Crystal	Space group	Case	Theory	Remark	Result	observed
Nb3V3Al2	#107	-	hybrid DFT (HSE06)	-	theoretical band-gap energy 0.00 eV	-
FePTe	#14	-	r2SCAN+rVV10	-	volume per atom 16.4 Å³/atom	-
NiRhAl2	#156	-	optB88-vdW	-	volume per atom 13.9 Å³/atom	-
L21 ZrPd2Al	-	-	DFT-PBEsol	without LO-TO splitting	highest phonon wavenumber at q = 0 (without LO–TO splitting) 243 cm⁻¹	-
LuTaN2O	Ima2	on the lattice of LaTaN2O	hybrid DFT (HSE06)	-	theoretical lowest direct bandgap 2.720 eV	-
Mg2GaSn	#139	-	DFT (LDA)	without LO-TO splitting	highest phonon wavenumber at q = 0 (without LO–TO splitting) 228 cm⁻¹	-
α-TiPt	-	+1.5% strain applied along the [001] axis	DFT (r2SCAN)	-	unit-cell edge length a 4.572 Å; b-axis lattice constant 2.757 Å; lattice parameter c 4.926 Å; volumetric mass density 12.99 g/cm^3; mean nearest-neighbor separation 2.728 Å; minimum first-shell coordination distance d_min of Ti 2.728 Å	TiPt (Pmma): a = 4.59 Å (powder, X-ray diffraction, on the paper's own axes)
MoTa2V3C3	P3m1	-	DFT (r2SCAN)	-	density of states N(E) averaged over approximately EF ± 0.2 eV 0.430 states/eV per atom	-
Hg4ZnS2Se3	#44	-	DFT-PBEsol	-	theoretical band-gap energy 0.00 eV	-
CdIn2Te4	I4/m	-	DFT-PBEsol	-	volume per atom 34.0 Å³/atom	CdIn2Te4 (I-4): volume 34.10 Å³/atom (diffraction)
Sr2SI2	P-3m1	-	r2SCAN+D3(BJ)	-	electron band mass 0.59 m₀	-
CsAuS	Cmcm	-	DFT (LDA)	-	volume per atom 30.4 Å³/atom	-
Li2Tl2STe3	#5	+0.5% (001) biaxial strain	DD-r2SCANH+SOC	-	theoretical lowest direct bandgap 1.372 eV	-
GaSF	R3m	at 4 GPa	HSE06+D3	-	theoretical band-gap energy 4.81 eV	-
Cs2KIrH6	#225	-	DFT (r2SCAN)	-	lowest q = 0 optical phonon frequency ν_opt (minus sign if imaginary) 69.58 cm⁻¹	-
La4Ru4Si3Ge	#107	under 0.5 GPa pressure	DFT-PBEsol	-	density of states N(E) averaged over approximately EF ± 0.4 eV 0.694 states/eV per atom	-
GeSi7	P-4m2	+4.5% biaxial strain in the (001) plane, other dimensions held	DFT (r2SCAN)	-	mean nearest-neighbor separation 2.434 Å; minimum first-shell coordination distance d_min of Si 2.428 Å; maximum first-shell bond length around silicon 2.461 Å	-
YCu4Ag	#216	-	DFT-PBEsol	-	electrical resistivity at 300 K 27.7 μΩ-cm	-
vanadium diarsenide	#12	-	PET-OMAD-S (machine-learned potential)	-	VRH shear modulus G 91.19 GPa; E_Hill 220.0 GPa; Poisson's ratio (Hill) 0.206; polycrystalline P-wave velocity 5.889 km/s; polycrystalline shear wave velocity 3.582 km/s; θD^el 471.1 K	-
Ba2Zn2GePb	#38	-	r2SCAN+rVV10	-	volume per atom 29.8 Å³/atom	-
K2NaH2F	#8	(001) biaxial strain, ε∥ = +2.4%, ε⊥ = 0	DFT-PBEsol	-	theoretical lowest direct bandgap 3.239 eV	-
Sn3Si6C	#44	-	DFT (r2SCAN)	without LO-TO splitting	highest phonon wavenumber at q = 0 (without LO–TO splitting) 488 cm⁻¹	-
Ca3MgCu2	#123	-1% (100) biaxial strain	DFT-PBEsol	without LO-TO splitting	highest phonon wavenumber at q = 0 (without LO–TO splitting) 214 cm⁻¹	-
C15 NbCr2	Fd-3m	+0.8% uniaxial strain along [001]	hybrid DFT (HSE06)	-	theoretical band-gap energy 0.00 eV	-
Al3Si	Pm-3m	-	r2SCAN+D3(BJ)	-	volume per atom 15.0 Å³/atom	-
orthorhombic BTO	-	-	DFT-PBEsol	-	volume per atom 12.7 Å³/atom	volume 12.87 Å³/atom (diffraction)
GaBN2	Cm	-	DFT-PBEsol	-	volume per atom 8.4 Å³/atom	-
CaLaAuCu	#38	-	hybrid DFT (HSE06)	without LO-TO splitting	highest phonon wavenumber at q = 0 (without LO–TO splitting) 180 cm⁻¹	-
MgVO2	#12	+1% strain applied along the [100] axis	WC	-	maximum local spin moment 1.954 μ_B	-
Ge2N2O	#36	-2% strain applied along the [010] axis	BLYP	-	strain-induced change in total energy 2.375 meV/atom; uniaxial stress (+ tensile, − compressive) -2.524 GPa	-
CaYRh2	P4/mmm	-	PET-OMat-S (machine-learned potential)	-	elastic stiffness constant C44 29.50 GPa; Poisson's ratio (Hill) 0.303; polycrystalline P-wave velocity 4.299 km/s; polycrystalline shear wave velocity 2.285 km/s; θD^el 278.8 K	-
PdAuSn4	#123	-	hybrid DFT (HSE06)	-	theoretical band-gap energy 0.00 eV	-